Simulation summary

DFT (PBE) run on rhombohedral Mn2CoAgSb2 [R3m], constrained to the Mn2CoCuSb2 lattice finished: mean nearest-neighbour (NN) spacing = 2.473 Å, mean distance d_avg of the 8 nearest atoms from the Ag site = 2.661 Å
GW (G0W0 from PBE) run on rocksalt rubidium hydride, biaxially strained by +1.5% in the (001) plane finished: theoretical energy band gap = 5.13 eV [observed: unstrained RbH (Fm-3m): band gap 4.91 eV (powder, optical transmission)]
PET-OMat-S (machine-learned potential) run on AuCu3Ge4 [P2/m], +3% uniaxial strain along [100] finished: elastic strain energy = 4.882 meV/atom, σ (uniaxial, tension positive) = 2.975 GPa
rev-vdW-DF2 run on orthorhombic ScB3N4 [Pmm2] finished: volume = 10.6 A^3/atom
r2SCAN meta-GGA run on hexagonal HfZr [P-6m2], biaxially strained by -4.5% in the (0001) plane finished: volume = 21.6 A^3/atom
DFT (PBEsol) run on indium(I) bromide (InBr), 2D slab finished: E_vac − E_VBM = 5.10 eV
DFT (PBEsol) run on tetragonal TiVCN [P4/mmm], ε_[001] = +1%, uniaxial finished: average transverse strain = -0.151 %
DFT-LDA run on InCuAl2O4 [P-6m2] (remark: doubtful: so small a gap may close between the k-points) finished: theoretical energy band gap = 0.05 eV
DFT (PBE) run on rhombohedral PdCoSe2 [R-3m], biaxially strained by -1.2% in the (0001) plane finished: volume = 18.3 A^3/atom
MACE-MPA-0 (machine-learned potential) run on tetragonal LuGe2TaO6 [P4/mmm] finished: volume = 14.1 A^3/atom
DFT (PBEsol) run on NaAs [P4/mmm] finished: DOS within ~0.2 eV of E_F = 0.343 states/eV per atom
PET-OMat-S (machine-learned potential) run on rhombohedral perovskite lanthanum gallate, ε_[0001] = +1.5%, uniaxial finished: volume = 12.3 A^3/atom [observed: unstrained LaGaO3 (R-3c): volume 11.91 Å³/atom (diffraction)]
DFT (PBEsol) run on orthorhombic Mn3CuZn4 [Cmmm], +3.6% [010]/[001] shear strain finished: DOS within ~0.2 eV of E_F = 0.659 states/eV per atom, spin polarization ratio near the Fermi energy = -46.50 %, maximum local spin moment = 2.725 μ_B, elastic strain energy = 3.449 meV/atom, shear component of the stress tensor = 2.446 GPa
PBE+D3(BJ) run on Sn2WMoS8 [Pmm2] finished: lattice constant a = 3.369 Å, unit-cell edge length b = 10.65 Å, cell parameter along the c axis = 6.540 Å, density ρ = 5.478 g/cc, mean nearest-neighbour (NN) spacing = 2.436 Å, min. Mo–1NN distance = 2.358 Å
Stillinger-Weber (force field) run on rhombohedral Cd2SSe [R3m] finished: volume = 26.2 A^3/atom
DFT (PBEsol) run on orthorhombic CaMoO3 [Cmcm], biaxially strained by -4.5% in the (001) plane finished: DOS within ~0.2 eV of E_F = 0.393 states/eV per atom, elastic strain energy = 56.65 meV/atom, average in-plane stress (tensile positive) = -18.85 GPa